{"compound": "In2Ga2N3As", "space_group": "Pm", "system": "+1.5% uniaxial strain along [100]", "method": "PET-OMAD-S (machine-learned potential)", "V/N [Å³ per atom]": 16.0}
{"compound": "AlTiAs", "space_group": "Fdd2, No. 43", "method": "PBE", "V/N [Å³ per atom]": 16.0}
{"compound": "B6N5Sb", "space_group": "P-62m, No. 189", "method": "GFN1-xTB (tight binding)", "V/N [Å³ per atom]": 10.2}
{"compound": "ZrSiO4", "space_group": "Cmmm", "system": "at 6 GPa", "observed": "ZrSiO4 (I41/amd) at ambient pressure: volume = 10.91 Å³/atom (diffraction)", "method": "PBE", "V/N [Å³ per atom]": 10.3}
{"compound": "MgS", "space_group": "F-43m", "observed": "MgS (Fm-3m): volume = 17.61 Å³/atom (diffraction)", "method": "r2SCAN", "V/N [Å³ per atom]": 22.7}
{"compound": "TaW2", "space_group": "Fmmm", "method": "MACE-MPA-0 (machine-learned potential)", "V/N [Å³ per atom]": 16.8}
{"compound": "4H-Si", "observed": "Si (Fd-3m): volume = 20.02 Å³/atom (diffraction)", "method": "PBE", "V/N [Å³ per atom]": 20.4}
{"compound": "Sn5Si9", "space_group": "R3m", "method": "MACE-MPA-0 (machine-learned potential)", "V/N [Å³ per atom]": 25.4}
{"compound": "NbVTe4", "space_group": "P-6m2, No. 187", "system": "at 4 GPa", "method": "rev-vdW-DF2", "V/N [Å³ per atom]": 23.9}
{"compound": "Cs2Mg2SbBi", "space_group": "P4mm, No. 99", "method": "PBEsol+D3", "V/N [Å³ per atom]": 35.3}
{"compound": "BiHfBaNaO6", "space_group": "F-43m, No. 216", "method": "PBE", "V/N [Å³ per atom]": 14.7}
{"compound": "CoFe3", "space_group": "P4/mmm, No. 123", "method": "PBEsol", "V/N [Å³ per atom]": 11.0}